Simulation summary

| Crystal | experimental value | Theory | Result |
|---|---|---|---|
| Zr<sub>2</sub>AlN MAX phase | - | DFT-r2SCAN | shear modulus 105 GPa; Young's modulus 255 GPa |
| rutile HfO<sub>2</sub> | HfO2 (P21/c): volume 11.53 Å³/atom (diffraction) | DFT-r2SCAN | volume 12.6 Å³/atom |